BaAgP [P63/mmc] / PET-OMat-S (machine-learned potential) / ΔE_f: -0.74 eV atom⁻¹
barium orthothiosilicate (Ba2SiS4) [Ama2] / r²SCAN / ΔE_f: -1.84 eV atom⁻¹
InAu2Sb [P21/m] / SG4 (remark: doubtful: it includes the strain energy of another functional's geometry) / ΔE_f: -0.11 eV atom⁻¹
TiTa2Se4 [C2/m] / GGA-PBEsol / ΔE_f: -0.92 eV atom⁻¹
cadmium gallium telluride (CdGa2Te4) [P-42m] / MS2 (remark: doubtful: it includes the strain energy of another functional's geometry) / ΔE_f: -0.33 eV atom⁻¹
Mo4CrW5Co2 [C2/m] / mBEEF (remark: doubtful: it includes the strain energy of another functional's geometry) / ΔE_f: 0.33 eV atom⁻¹
C14 ZrMn2, spin-polarized, FM / rev-vdW-DF2 / ΔE_f: -0.24 eV atom⁻¹; vs measured: ZrMn2 (P63/mmc): formation enthalpy -74.1 kJ/mol (powder, high-temperature direct synthesis calorimetry)
MgSbAlTe4 [I-4] / GGA-PBEsol / ΔE_f: -0.29 eV atom⁻¹
W3TaS2Se4Te2 [P3m1], P3m1 order with 8% unlike pairs / HSE06+D3(BJ) (remark: doubtful: it includes the strain energy of another functional's geometry) / ΔE_f: -0.61 eV atom⁻¹
Ta2TiSiC4 [P3m1], P3m1 chemical order, 10% hetero-pairs / GGA-PBEsol / ΔE_f: -0.01 eV atom⁻¹
Cu2CoI4 [Fmm2] / MACE-MPA-0+D3(BJ) (machine-learned potential) / ΔE_f: -0.33 eV atom⁻¹
Co2In3 [P-3m1] / WC (remark: doubtful: it includes the strain energy of another functional's geometry) / ΔE_f: 0.05 eV atom⁻¹